DFT results

Co5Al in Cmmm
functional: DFT (r2SCAN)
shear modulus of elasticity: 106 GPa
Young's modulus E: 267 GPa

Mo1 O7 Si2 in P21, No. 4
functional: r2SCAN+rVV10
volume: 13 Å³/atom

Be1 O1 in Fm-3m, No. 225, (331) surface plane
functional: DFT (r2SCAN)
specific surface energy: 0.3 J/m2

Cr1 Ru1 Te3 in Pm, No. 6
functional: r2SCAN+rVV10
volume: 23 Å³/atom

Al1 Co1 Mg1 in Imma, No. 74
functional: DFT (PBEsol)
K0: 106 GPa

Co1 O4 Pd1 Sr2 in I4/mmm, No. 139
functional: hybrid DFT (HSE06)
calculated band gap: 2.5 eV

ordered GaAs0.6P0.4 in Imm2, No. 44
functional: hybrid DFT (HSE06)
calculated Eg^dir: 1.78 eV
crystallographic density Dx: 4.82 g cm⁻³
decomposition energy ΔEd (compound minus competing phases): 5 meV atom⁻¹
experimental value: GaAs0.6P0.4 (alloy, F-43m): band gap = 1.91 eV (300 K)

Al1 C2 Cr2 Ta1 in P63/mmc, No. 194
functional: DFT (r2SCAN)
calculated band gap: 0.0 eV

Hf2 Ni1 O6 Sr1 in Cmcm, No. 63
functional: r2SCAN+U
E_form: -3.2 eV per atom

Cu2 O5 Pt1 Ru1 in P2/m, No. 10
functional: DFT (r2SCAN)
largest local moment: 0.74 μB
magnetisation μ0M: 0.11 T
absolute spin polarisation at the Fermi level: 18 %

Ag1 Bi1 Br6 Fr2 in Fm-3m, No. 225
functional: HSEsol
volume: 35 Å³/atom

Ca3Co5Al2Si5 in I4mm
functional: DFT (r2SCAN)
magnetic moment: 0.0 Bohr magnetons per atom

In1 Mg1 Pt1 in P63/mmc, No. 194
functional: DFT (r2SCAN)
crystallographic density Dx: 10.05 g cm⁻³
decomposition energy ΔEd (compound minus competing phases): 70 meV atom⁻¹
E_coh: 3.88 eV per atom
total density of states (TDOS) at EF: 0.29 per eV per atom

MnRuO4 in I41md
functional: DFT (r2SCAN)
largest local moment: 2.47 μB
magnetisation μ0M: 0.00 T
energy advantage of parallel spin alignment over the best alternative arrangement: -90 meV per magnetic atom

Ni3 Sc1 in Pm-3m, No. 221
functional: r2SCAN+rVV10
magnetic moment: 0.2 Bohr magnetons per atom

Ti12Mn12N5 in F-43m
functional: DFT (PBEsol)
magnetic moment: 0.1 Bohr magnetons per atom

Ir3 Pt3 Zr2 in Pmmm, No. 47, (111) surface plane
functional: DFT (r2SCAN)
work function: 4.5 eV

ScZn4Ge2 in P-3m1
functional: DFT (r2SCAN)
volume: 18 Å³/atom

B2 Co1 Ni3 in Fmm2, No. 42
functional: DFT (r2SCAN)
K0: 272 GPa

Ca1 Co3 O6 in Cmcm, No. 63
functional: DFT (r2SCAN)
E_form: -1.7 eV per atom

Al1 Cu1 O6 Sn2 in P42/mnm, No. 136
functional: r2SCAN+rVV10
crystallographic density Dx: 6.38 g cm⁻³
decomposition energy ΔEd (compound minus competing phases): 295 meV atom⁻¹
E_coh: 5.00 eV per atom
total density of states (TDOS) at EF: 0.10 per eV per atom

Gd4 O5 in P-3m1, No. 164
functional: DFT (r2SCAN)
volume: 16 Å³/atom

La2FeTiPN3 in P4/nmm
functional: DFT (r2SCAN)
K0: 116 GPa

Cs5Au6 in P4/mmm
functional: DFT (r2SCAN)
shear modulus of elasticity: 10 GPa
Young's modulus E: 25 GPa

Hf4FeC3 in P63/mmc
functional: DFT (r2SCAN)
magnetic moment: 0.0 Bohr magnetons per atom

Hf2Ni5N in P-3
functional: DFT (r2SCAN)
volume: 12 Å³/atom

C1 In1 Mg2 in P21/m, No. 11
functional: DFT (r2SCAN)
E_form: 0.0 eV per atom

MgGa2GeO6 in P-1
functional: DFT (r2SCAN)
E_form: -2.2 eV per atom

Ag1 Bi1 Se1 Te1 in F-43m, No. 216
functional: r2SCAN+rVV10
shear modulus of elasticity: 21 GPa
Young's modulus E: 55 GPa

Ho2Cr2O7 in P1
functional: r2SCAN+U
remark: 4f moments left out
magnetic moment: 0.4 Bohr magnetons per atom

Al1 Fe6 In4 Mn1 O18 in Pnnm, No. 58
functional: r2SCAN+U+rVV10
E_form: -1.9 eV per atom

C1 O1 in P213, No. 198
functional: r2SCAN+rVV10
crystallographic density Dx: 1.16 g cm⁻³
E_coh: 5.63 eV per atom
experimental value: density = 1.028 g/cm³ (α, 21 K)